LaTi7O12 in Im-3, using the LaMn7O12 cell parameters; r2SCAN; N(E) within ~0.4 eV of EF 0.498 states/eV per atom; DOS spin polarization near EF 74.09 %; largest local magnetic moment (spin contribution) 1.207 μB
C20H17N3O3 in P1, at 1 GPa; mTASK (remark: doubtful); CBM effective mass 7.01 m₀
CoPdAs in F-43m; r2SCAN (remark: doubtful: two programs disagree under PBEsol); 589 nm refractive index 2.486; 193 nm refractive index 1.716
TaMoCo5Ni in P4/mmm; LDA (remark: doubtful); mean atomic volume 11 Å³/atom
NbWMo2Co12 in P-6m2; SCAN+rVV10; net spin moment 0.4 μB/atom
W2AlC in P63/mmc, +1.12% shear strain between [11-20] and [0001]; PBEsol; N(E) within ~0.2 eV of EF 0.620 states/eV per atom; elastic strain energy 0.733 meV per atom; shear component of the stress tensor 1.575 GPa
Ba2TlNbO6 in R-3, +1.6% [0001] uniaxial strain; r2SCAN; calculated energy band gap 2.6 eV
BaZnCdGa2 in Imm2; PBEsol; N(E) within ~0.2 eV of EF 0.414 states/eV per atom; Hill shear modulus 30.49 GPa; Young's modulus (Voigt–Reuss–Hill average) 76.38 GPa; Poisson's ratio (Voigt–Reuss–Hill average) 0.252; polycrystalline P-wave velocity 3.724 km/s; transverse wave speed cT in a polycrystalline solid 2.143 km/s
Cr3CP in Cmcm; PBEsol; unit cell dimension a 2.867 Å; unit cell dimension b 9.830 Å; unit-cell edge length c 7.254 Å; density ρ 6.465 g/cm^3; average nearest-neighbor distance 2.002 Å [measured: a = 3.051, b = 9.702, c = 7.295 Å (on the paper's own axes)]
Tl2RuCl2Br4 in C2/m; r2SCAN; formation energy -0.9 eV atom⁻¹
cubic antiperovskite Na3SeH; HSE06; calculated energy band gap 3.9 eV
CaCoF6 in R-3m; PBEsol; N(E) within ~0.2 eV of EF 0.714 states/eV per atom; DOS spin polarization near EF -99.97 %; largest local magnetic moment (spin contribution) 0.729 μB
thortveitite-type magnesium pyroarsenate, +2% [010] uniaxial strain; mTASK; hole effective mass (harmonic mean over directions) 1.620 m₀; median of the energy distribution of optical transitions 13.15 eV
Pd2AsTe in P-6m2; HSE06; formation energy -0.4 eV atom⁻¹
In3P2As in I-4m2; HSE06; calculated direct gap Eg,dir 1.018 eV
Rb3TeO3F3 in R3; PBEsol; Hill shear modulus 13.73 GPa; Young's modulus (Voigt–Reuss–Hill average) 36.14 GPa; c11 55.94 GPa; c12 29.30 GPa; c13 24.53 GPa
ZnAl4As4S in R3m; MVS; hole effective mass (harmonic mean over directions) 0.407 m₀
Y8C2BiPb3 in Amm2; PBEsol; θD^el 254.5 K
MgZnSe2 in Pmm2; r2SCAN; mean atomic volume 24 Å³/atom
MgAl2SnO6 in P-3m1; B3PW91; strong optical absorption onset E_onset at 10 μm⁻¹ 6.465 eV; reflectance at 589 nm 7.285 %; 589 nm refractive index 1.738; optical constant k at λ = 589 nm 0.047; 193 nm refractive index 1.944; optical constant k at λ = 193 nm 0.145
Pd2TeSeO6 in Cm, +2% uniaxial strain along [010]; rVV10; mean atomic volume 15 Å³/atom
C12H14Cl4N4O2Pt in P-1, under 6 GPa; HSE06+D3(BJ); calculated energy band gap 2.7 eV
Ta2MnAu9 in P4/mmm; HSE06 (remark: doubtful); formation energy 0.1 eV atom⁻¹
TaCoRuAl5 in Pmm2; r2SCAN; B0 161 GPa
SrS4 in C2/c; r2SCAN (remark: doubtful: it includes the strain energy of another functional's geometry); formation energy -0.8 eV atom⁻¹
cupric oxide (CuO) in P3m1; r2SCAN; N(E) within ~0.2 eV of EF 1.159 states/eV per atom
FrRb2VTe4 in I-42m; HSE06; formation energy -0.8 eV atom⁻¹
C15 ZrCr2 in Fd-3m, +3% biaxial strain in the (111) plane; PBEsol; mean atomic volume 15 Å³/atom [measured: unstrained ZrCr2 (Fd-3m): volume = 15.65 Å³/atom (diffraction)]
Cs2RuI6 in Fm-3m; PBEsol+SOC; largest local magnetic moment (spin contribution) 1.201 μB; largest absolute orbital contribution to an atom's magnetic moment 0.302 μB
YIn2AlN4 in I4/mmm; r2SCAN; density ρ 6.805 g/cm^3; average nearest-neighbor distance 2.148 Å; unit cell dimension a 4.694 Å; unit-cell edge length c 8.894 Å; mean bond length between the Y site and its 6 nearest neighbours 2.386 Å
hcp tin in P63/mmc; r2SCAN; mean atomic volume 27 Å³/atom [measured: Sn (I41/amd): volume = 27.05 Å³/atom (diffraction)]
Sr3Sb2O4Te2 in R-3m; LDA; hole effective mass (harmonic mean over directions) 0.237 m₀